formula & symmetry & experimental value & theory & volume per atom [A^3/atom] \\
\hline
orthorhombic LaCuSnSe$_2$S & No. 63 & - & r2SCAN & 24.7 \\
monoclinic Fr$_6$I$_2$Cl$_3$ & No. 12 & - & r2SCAN+rVV10 & 55.2 \\
Ti8AlGe2 & C2/m & - & r2SCAN & 16.6 \\
trigonal Ca$_2$YbSe$_3$ & No. 164 & - & r2SCAN+rVV10 & 25.3 \\
orthorhombic Tl$_3$At$_2$Br & No. 71 & - & r2SCAN+rVV10 & 41.2 \\
Mg2Pd6Te & P-62m & - & r2SCAN & 16.2 \\
rhombohedral Ba$_2$IrPdGa$_6$ & No. 166 & - & r2SCAN & 22.4 \\
rhombohedral AsCl6K2Na & R-3 & - & r2SCAN+rVV10 & 26.3 \\
tetragonal BaIr$_2$GaSn & No. 129 & - & r2SCAN & 21.8 \\
monoclinic Y$_{10}$Ta$_4$O$_{25}$ & No. 6 & - & r2SCAN & 13.0 \\
orthorhombic K$_2$SrCuCl$_5$ & No. 36 & - & r2SCAN+rVV10 & 26.4 \\
trigonal AgInS$_2$ & No. 156 & AgInS2 (R-3m): volume = 19.76 Å³/atom (diffraction) & r2SCAN+rVV10 & 24.4 \\